First-principles data

Calculations on MnPS3 (manganese phosphorus trisulfide) [C2/m] (ε_biax = +0.5% in the (001) plane) with vdW-DF yield a largest spin moment on one atom of 4.379 μB. Experimentally, unstrained MnPS3 (C2/m) has an ordered moment of 4.43 μB (for Mn, by neutron diffraction).

Calculations on Li2CoGeO4 [P2/m] with PBE yield a largest spin moment on one atom of 2.537 μB.

With PBE, we obtain for Y4Fe9Ge5 [R3m] a largest spin moment on one atom of 1.880 μB.

Calculations on EuBi2O4Br [P4/mmm] with PBE yield a largest spin moment on one atom of 6.004 μB.

Calculations on perovskite potassium nickel trifluoride (uniaxial ε_[110] = +2.4%, ε_⊥ = 0) with PBE yield a largest spin moment on one atom of 1.547 μB and a uniaxial stress, positive in tension of 2.749 GPa. When unstrained KNiF3 (perovskite, Pm-3m) is measured, the ordered moment is 2.2 μB (for Ni).

Calculations on CoAs3O9 [Cc] with PBE+U yield a largest spin moment on one atom of 3.120 μB.

With PBE, we obtain for V2CuGe4 [Cmcm] a largest spin moment on one atom of 0.000 μB.

With PBEsol, we obtain for CsNaMnF6 [F-43m] a largest spin moment on one atom of 2.696 μB.

With PBEsol, we obtain for MnZn2O3 [Cm] (remark: doubtful) a largest spin moment on one atom of 4.203 μB.

Calculations on Ni4Ta2O9 [P-3c1] with PBE+U yield a largest spin moment on one atom of 1.790 μB.

With PBE, we obtain for calcite-type VBO3 [R-3c] (remark: doubtful) a largest spin moment on one atom of 1.589 μB.

Calculations on VPtSSe3 [P3m1] ([1-100]–[0001] shear strain: +1.5%) with HSE06 yield a largest spin moment on one atom of 1.629 μB.

Calculations on CoZnO2 [P3m1] with TPSS (remark: not the ground state) yield a largest spin moment on one atom of 2.539 μB.

Calculations on Na4CoO3 [Cc] with r2SCAN yield a largest spin moment on one atom of 2.520 μB.

Calculations on Ca3V2O5F2 [I4/mmm] with PBE+U yield a largest spin moment on one atom of 1.810 μB.

Calculations on magnesiochromite (magnesium chromite) (at 5 gigapascals) with HSE06 yield a largest spin moment on one atom of 2.922 μB. When MgCr2O4 (Fd-3m) at ambient pressure is measured, the ordered moment is 2.63 μB (for Cr, 4.2 K).

Calculations on LiP2VSe6 [C2] with rSCAN yield a largest spin moment on one atom of 1.852 μB.

Calculations on Cu2FeO2F [P-3m1] with r2SCAN yield a largest spin moment on one atom of 4.020 μB.

Calculations on EuTl3Sb2As [P6_3/mmc] with PBE+U yield a largest spin moment on one atom of 6.760 μB.

With PBE+U, we obtain for Gd3Zn6Ga2 [I4mm] a largest spin moment on one atom of 7.040 μB.

Calculations on La2ScTiO6 [P4/mmm] (at 8 gigapascals) with PBEsol (remark: doubtful) yield a largest spin moment on one atom of 0.000 μB.

Calculations on VFeP2S6 [C2] (ε_biax = -1% in the (001) plane) with rVV10 yield a largest spin moment on one atom of 2.930 μB, an energy relative to the unstrained cell of 1.800 meV/atom and a mean in-plane stress, positive in tension of -1.501 GPa.

With HSE06, we obtain for KCuVN2 [P-4m2] (ε_biax = -1.5% in the (001) plane) (remark: doubtful) a largest spin moment on one atom of 1.094 μB.

With r2SCAN, we obtain for Mo3VTe8 [P-6m2] a largest spin moment on one atom of 1.199 μB.

Calculations on CrF2 (chromium(II) fluoride) [P2_1/c] with PBEsol yield a largest spin moment on one atom of 3.463 μB. In experiments on it, the ordered moment is 3.96 μB (distorted rutile, for Cr).

Calculations on EuGaO3 [C2/m] (+1.6% uniaxial strain along [100]) with HSE06 yield a largest spin moment on one atom of 5.904 μB.

Calculations on NaCrP2S7 [C2] (ε_biax = +1.2% in the (001) plane) with PBE yield a largest spin moment on one atom of 2.811 μB, an energy relative to the unstrained cell of 1.202 meV/atom and a mean in-plane stress, positive in tension of 0.719 GPa.

With r2SCAN, we obtain for LiAsVO4 [Cmcm] a largest spin moment on one atom of 2.590 μB.

Calculations on Mn3Fe9O16 [Pmm2] with r2SCAN yield a largest spin moment on one atom of 4.410 μB.

Calculations on FeCuIr4Se8 [F-43m] with HSE06 (remark: not the ground state) yield a largest spin moment on one atom of 3.701 μB.

With PBE, we obtain for MgMn3S4 [P-4m2] a largest spin moment on one atom of 3.850 μB.

Calculations on VAlO3 [R3c] (antiferromagnetic order between adjacent (0001) planes) with LDA yield a largest spin moment on one atom of 1.609 μB and an energy relative to the ferromagnetic start of 131.1 meV per V atom.